ordered Hf0.5Zr0.5SiO4 [I-4m2, #119], under uniaxial strain of +2.4% in the [100] direction by DFT (PBE) => lowest optical phonon frequency at Γ (imaginary shown as negative) 150.7 1/cm, mean electronic dielectric constant ε∞ 4.035, isotropically averaged refractive index n(λ → ∞) 2.009
InGaPBi [P3m1] by RPBE => volume per atom 30.8 Å³ per atom
NiAuAg6In4 [Cm], -2% biaxial strain in the (010) plane by DFT-LDA => density of states within about 0.4 eV of the Fermi energy 0.358 states/eV per atom
WP [P-6m2, #187] by DFT (PBEsol) => stiffness matrix element C13 186.9 GPa, stiffness matrix element C33 549.9 GPa, stiffness matrix element C44 191.3 GPa, Poisson's ratio from the Hill-averaged bulk and shear moduli 0.254, vL (polycrystal) 6.084 km/s, S-wave velocity of the polycrystalline material 3.495 km/s
CuInGeSe4 [I-4, #82], -1% isotropic strain within the (001) plane by r2SCAN meta-GGA => total energy per atom referenced to zero strain 0.700 meV per atom, mean in-plane stress σ∥ (positive = tensile) -0.403 GPa
SnHf3C2Ge2 [Pmm2, #25] by DFT (PBE) => density of states within about 0.2 eV of the Fermi energy 0.469 states/eV per atom
face-centered cubic Pt by DFT (PBEsol) => volume per atom 15.0 Å³ per atom; vs measured: volume = 15.09 Å³/atom (diffraction)
Ta5HfN6 [P-62m, #189] by optB86b-vdW => computed energy band gap 0.00 eV
ordered WS1.5Se0.5 [P3m1, #156], under 1.5 GPa by HSE06@PBE => computed smallest valence-to-conduction band gap at the same k-point 1.954 eV
MgAgZnSb [F-43m, #216] by optB88-vdW => density of states within about 0.2 eV of the Fermi energy 0.338 states/eV per atom, avg. Fermi velocity vF 9.108 10⁵ m/s
Y2Sc3Ga2N7 [Imm2, #44] by PW91 (remark: doubtful: it includes the strain energy of another functional's geometry) => formation enthalpy -1.27 eV per atom
hexagonal Y2O3 [P-3m1, #164] by DFT (PBEsol) => lattice parameter a 3.637 angstrom, c 5.783 angstrom, D_calc 5.660 g/cm3, average nearest-neighbor distance 2.257 angstrom, minimum first-shell distance around Y 2.185 angstrom, longest Y–neighbour distance in the first coordination sphere 2.545 angstrom; vs measured: Y2O3 (cubic, Mn2O3 type, Ia-3): density = 5.01 g/cm³ (X-ray cell dimensions)
GeBi2I2 [R-3m, #166] by PBE+D3(BJ) (remark: doubtful) => density of states within about 0.2 eV of the Fermi energy 0.035 states/eV per atom
MnPSe3 [R-3, #148], under 4 GPa by rev-vdW-DF2 => lattice parameter a 6.219 angstrom, c 18.45 angstrom, D_calc 5.205 g/cm3, average nearest-neighbor distance 2.299 angstrom, minimum first-shell distance around P 2.213 angstrom, longest P–neighbour distance in the first coordination sphere 2.218 angstrom; vs measured: MnPSe3 (rhombohedral layered van der Waals, R-3) at ambient pressure: a = 6.387, c = 19.996 Å (hexagonal setting, diffraction)
TaNbN2 [Pmm2], at 1.5 GPa by DFT (PBEsol) => lattice parameter a 2.860 angstrom, cell length b 2.925 angstrom, c 5.064 angstrom, D_calc 11.83 g/cm3, average nearest-neighbor distance 2.204 angstrom, minimum first-shell distance around N 2.196 angstrom
VTaSi2 [Pmmm], at 10 GPa by DFT-LDA => longest V–neighbour distance in the first coordination sphere 2.841 angstrom, (V − V0)/V0 -4.707 %
BaTiNi2Sb2 [R3m, #160], uniaxially strained by +2% along [0001], zero transverse strain by DFT (PBEsol) => density of states within about 0.2 eV of the Fermi energy 0.483 states/eV per atom, total energy per atom referenced to zero strain 2.620 meV per atom, σ_uniaxial (tensile > 0) 1.952 GPa
PbPdHfO4 [I4mm, #107] by DFT (PBE) (remark: doubtful: it includes the strain energy of another functional's geometry) => formation enthalpy -1.51 eV per atom
LiSbO2 [Pmma, #51], +1% isotropic strain within the (001) plane by PET-OMAD-S+D3(BJ) (machine-learned potential) (remark: doubtful: it relaxed to a cell whose proportions differ from the given one's by over 8%) => total energy per atom referenced to zero strain 0.369 meV per atom, mean in-plane stress σ∥ (positive = tensile) 0.915 GPa
ordered CdS0.5Se0.5 [P4/nmm, #129] by rVV10 => density of states within about 0.2 eV of the Fermi energy 0.191 states/eV per atom
PtPdSe2S2 [P-1, #2], uniaxially strained by -3% along [001], zero transverse strain by r²SCAN+rVV10 => computed energy band gap 0.23 eV
ordered Hf0.5Zr0.5Se2 [Cmmm, #65] by PET-MAD-S 1.6 (machine-learned potential) => formation enthalpy -1.43 eV per atom
KAuS5 [Ibam, #72], strained +2.4% in shear between [010] and [001] by DFT (PBE) => average nearest-neighbor distance 2.300 angstrom, minimum first-shell distance around Au 2.320 angstrom, longest Au–neighbour distance in the first coordination sphere 2.320 angstrom
Ge4N4OS [Cm, #8], -3% (001) biaxial strain, out-of-plane dimension fixed by HSE06@PBE => computed smallest valence-to-conduction band gap at the same k-point 4.377 eV
Al5InP6 [P31m, #157] by HSE06@PBE => computed smallest valence-to-conduction band gap at the same k-point 2.953 eV
2H-WS2 [P6_3/mmc, #194] by GFN1-xTB (tight binding) (remark: doubtful: it relaxed to a cell whose proportions differ from the given one's by over 8%) => stiffness matrix element C33 81.89 GPa, stiffness matrix element C44 12.42 GPa, Poisson's ratio from the Hill-averaged bulk and shear moduli 0.256
β-GaAlO3, +2.4% isotropic strain within the (010) plane by DFT (PBE) => longest Al–neighbour distance in the first coordination sphere 1.847 angstrom, out-of-plane strain normal to (010) -1.147 %
B2AsN [P-4m2, #115] by GFN1-xTB (tight binding) => computed smallest valence-to-conduction band gap at the same k-point 2.282 eV
CsPt2Se3 [R-3m, #166], under 6 GPa by HSE06@PBE => computed energy band gap 1.51 eV
Hf2MoTiO8 [Pmm2, #25] by DFT-LDA => highest spin moment of any atom 1.502 μB
ZnSnO2 [P4mm, #99] by DFT (PBE) (remark: doubtful) => CBM effective mass 0.32 m₀
Cs3LaBr6 [Fm-3m], on the lattice of Cs3YBr6 by r2SCAN meta-GGA => computed energy band gap 4.85 eV